Simulation summary

As measured, CuInSe2 (I-42d) has a volume of 24.30 Å³/atom (293 K, diffraction). When chalcopyrite CuInSe2 in #122 is calculated with GGA-PBE, the cell volume per atom is 25.5 Å3/atom.
When the (010) surface of YCN in C2/m (5.6 Å film) is calculated with HSE, the calculated band gap Eg is 0.96 eV.
When a neutral N vacancy (VN) (site 1 of 8) in GeSi5N8 in #6 (supercell size: 28 atoms) is calculated with GGA-PBEsol, the avg. 1NN radial relaxation around the defect (+ outward, − inward) is -0.088 Å and the max. displacement of host atoms is 0.205 Å.
We ran GGA-PBE on KInSn in #216 and found that its D(E) averaged from about 0.4 eV below to about 0.4 eV above EF is 0.171 states/eV per atom.